Sc₃Sb₂S (#164) by DFT (LDA) => volume 21.1 Å³/atom
KYS₂ (#160) by PET-OMAD-S (machine-learned potential) => volume 25.2 Å³/atom [observed: KYS2 (R-3m): volume = 25.54 Å³/atom (293 K, diffraction)]
HfZn2 (P-3m1) by DFT-PBEsol => ΔEf -0.14 eV atom⁻¹
Bi₂Se₃ (#164) by rMGGAC => calculated Eg (direct) 1.151 eV [observed: Bi2Se3 (tetradymite, R-3m): band gap = 0.27 eV (298 K)]
OsRuFe₂P₈ (#12) by WC => calculated Eg (direct) 0.348 eV
AgBa₂ReO₆ (#225) by DFT-r2SCAN => volume 15.1 Å³/atom
Zr₃C₂P (#194) by revTPSS => volume 14.7 Å³/atom
Sr₃NF₃ (#11) by MS1 (remark: doubtful: it includes the strain energy of another functional's geometry) => ΔEf -2.73 eV atom⁻¹
Bi2PbSnO6 (R-3) by TM (remark: doubtful) => hole conductivity effective mass (directional harmonic mean) 1.173 m_0
ordered Al₀.₇₅Ga₀.₂₅O (#1) by DFT-PBEsol => mean high-frequency relative permittivity 4.277, orientationally averaged refractive index in the long-wavelength limit 2.068
KScIn2Br6 (R3) by DFT-r2SCAN => hole conductivity effective mass (directional harmonic mean) 2.570 m_0
CdAs₂ (#164) by DFT (LDA) => volume 20.9 Å³/atom